At the DFT-HSE06 level, GeO$_8$Zr$_3$ (I$\bar{4}$2m, tetragonal) shows a theoretical bandgap energy of 5.77 eV. According to DFT-HSE06, Lu$_2$O$_5$Zr (C2/m, monoclinic) has a theoretical bandgap energy of 5.21 eV. According to DFT-HSE06, AgNaO (I4/mmm, tetragonal) has a theoretical bandgap energy of 2.41 eV. When CuTaO3 (R-3c) is measured, the band gap is 2.23 eV (powder, diffuse reflectance). At the PBE0 level, CuTaO3 (C2/m) shows a theoretical bandgap energy of 3.74 eV.